compound  space group  system  method  remark  result  experiment
barium germanide (BaGe5)  P6/mmm, no. 191  -  MACE-MPA-0 (machine-learned potential)  -  G_Hill 20.66 GPa; isotropic Young's modulus in the Voigt–Reuss–Hill (VRH) scheme 54.11 GPa; c11 77.87 GPa; c12 53.91 GPa; c13 22.10 GPa; c33 78.77 GPa  -
Ga5BP4Sb2  Pmm2, no. 25  -  PET-OMat-S (machine-learned potential)  -  G_Hill 37.34 GPa; isotropic Young's modulus in the Voigt–Reuss–Hill (VRH) scheme 94.00 GPa; Hill-averaged Poisson ratio 0.259; empirically predicted hardness HV 5.638 GPa; vL (polycrystal) 4.971 km s⁻¹; transverse wave speed cT in a polycrystalline solid 2.836 km s⁻¹  -
barium strontium copper phosphide (BaSrCuP2)  Cmc21, no. 36  -  SevenNet-l3i5 (machine-learned potential)  -  G_Hill 20.58 GPa; isotropic Young's modulus in the Voigt–Reuss–Hill (VRH) scheme 52.64 GPa; Hill-averaged Poisson ratio 0.279; vL (polycrystal) 3.966 km s⁻¹; transverse wave speed cT in a polycrystalline solid 2.197 km s⁻¹; Debye temperature from elastic constants 242.0 K  -
ordered BaSi0.25Ge0.75  Cm, no. 8  -  SevenNet-l3i5 (machine-learned potential)  -  G_Hill 13.91 GPa; isotropic Young's modulus in the Voigt–Reuss–Hill (VRH) scheme 34.61 GPa; Hill-averaged Poisson ratio 0.244; vL (polycrystal) 2.905 km s⁻¹; transverse wave speed cT in a polycrystalline solid 1.690 km s⁻¹; Debye temperature from elastic constants 172.5 K  -
intermetallic Pt5NiZn4  P4/mmm, no. 123  -  PET-OMat-S (machine-learned potential)  -  G_Hill 61.00 GPa; isotropic Young's modulus in the Voigt–Reuss–Hill (VRH) scheme 164.2 GPa; c11 277.4 GPa; c12 109.1 GPa; c13 156.6 GPa; c33 206.0 GPa  -
Pd7Cd  Fm-3m  -  GFN1-xTB (tight binding)  -  G_Hill 20.07 GPa; isotropic Young's modulus in the Voigt–Reuss–Hill (VRH) scheme 57.12 GPa; c11 139.0 GPa; c12 115.5 GPa; c44 28.76 GPa; Hill-averaged Poisson ratio 0.423  -
intermetallic RbNa2Bi  Pmmn, no. 59  -  WC  -  G_Hill 6.74 GPa; isotropic Young's modulus in the Voigt–Reuss–Hill (VRH) scheme 17.01 GPa; E − E(Fm-3m) 9.07 meV/atom; Hill-averaged Poisson ratio 0.261; vL (polycrystal) 2.356 km s⁻¹; transverse wave speed cT in a polycrystalline solid 1.340 km s⁻¹  -
calcium aluminum tin oxide (CaAl2SnO6)  P-3m1, no. 164  -  MACE-MPA-0+D3(BJ) (machine-learned potential)  -  G_Hill 49.72 GPa; isotropic Young's modulus in the Voigt–Reuss–Hill (VRH) scheme 135.0 GPa; c11 223.1 GPa; c12 113.8 GPa; c13 147.2 GPa; c33 164.4 GPa  -
intermetallic SrLi2Cu  Cmcm, no. 63  -  GGA-PBEsol  -  G_Hill 12.90 GPa; isotropic Young's modulus in the Voigt–Reuss–Hill (VRH) scheme 32.58 GPa; Hill-averaged Poisson ratio 0.263; vL (polycrystal) 3.699 km s⁻¹; transverse wave speed cT in a polycrystalline solid 2.099 km s⁻¹; Debye temperature from elastic constants 242.9 K  -
intermetallic Rh2CoAl4  P4/mmm, no. 123  -  MACE-MPA-0 (machine-learned potential)  -  G_Hill 77.15 GPa; isotropic Young's modulus in the Voigt–Reuss–Hill (VRH) scheme 198.8 GPa; c11 284.1 GPa; c12 77.22 GPa; c13 106.4 GPa; c33 258.2 GPa  -
copper iron selenide (CuFe5Se8)  F-43m, no. 216  -  PET-OMat-S (machine-learned potential)  -  G_Hill 3.33 GPa; isotropic Young's modulus in the Voigt–Reuss–Hill (VRH) scheme 9.81 GPa; c11 80.23 GPa; c12 53.54 GPa; c44 0.59 GPa; Hill-averaged Poisson ratio 0.474  -
CaZrSeO6  P312, no. 149  -  BEEF-vdW  -  G_Hill 44.46 GPa; isotropic Young's modulus in the Voigt–Reuss–Hill (VRH) scheme 115.1 GPa; c11 216.9 GPa; c12 110.5 GPa; c13 42.47 GPa  -
carbon dioxide  P42/mnm, no. 136  P42/mnm starting geometry  LDA  -  G_Hill 7.03 GPa; isotropic Young's modulus in the Voigt–Reuss–Hill (VRH) scheme 18.21 GPa; E − E(Pbcn) -7.29 meV/atom; Hill-averaged Poisson ratio 0.296  CO2 (Pa-3): Poisson's ratio 0.26 (80 K); CO2 (solid, Pa-3): Young's modulus 13.12 GPa (80 K)
intermetallic Rh5Mn  P4/mmm, no. 123  -  SevenNet-0 (machine-learned potential)  doubtful: it relaxed to a cell whose proportions differ from the given one's by over 8%  G_Hill 67.00 GPa; isotropic Young's modulus in the Voigt–Reuss–Hill (VRH) scheme 181.0 GPa; c11 276.2 GPa; c12 122.6 GPa; c13 199.9 GPa; c33 239.5 GPa  -
Zr4O2SbS  P-6m2, no. 187  -  SevenNet-l3i5 (machine-learned potential)  doubtful: it relaxed to a cell whose proportions differ from the given one's by over 8%  G_Hill 42.08 GPa; isotropic Young's modulus in the Voigt–Reuss–Hill (VRH) scheme 116.4 GPa; c11 213.0 GPa; c12 113.6 GPa; c13 162.9 GPa; c33 215.7 GPa  -
silver uranium fluoride (Ag2UF6)  P-62m, no. 189  -  PBEsol+U  -  G_Hill 10.85 GPa; isotropic Young's modulus in the Voigt–Reuss–Hill (VRH) scheme 31.06 GPa; highest spin moment of any atom 1.681 Bohr magnetons; Hill-averaged Poisson ratio 0.431; vL (polycrystal) 3.428 km s⁻¹; transverse wave speed cT in a polycrystalline solid 1.194 km s⁻¹  -